[RPBE] calcium carbide-I, 5 GPa: volume = 15.5 Å³ per atom [measured: CaC2 (P-1) at ambient pressure: volume 16.32 Å³/atom (diffraction)]
[PBEsol] HfScCo4Si4 [Cmmm]: energy of formation = -0.85 eV per atom
[LDA] HfZrC2 [P-6m2]: density of states within about 0.2 eV of the Fermi level = 0.097 states/eV per atom
[PET-OMat-S (machine-learned potential)] NaAs3 [R-3m] (remark: doubtful: the cell is unstable against strain in DFT): elastic constant C11 = 0.49 GPa, elastic constant C12 = 25.05 GPa, elastic constant C13 = 6.79 GPa, elastic constant C33 = 25.81 GPa, elastic constant C44 = 0.18 GPa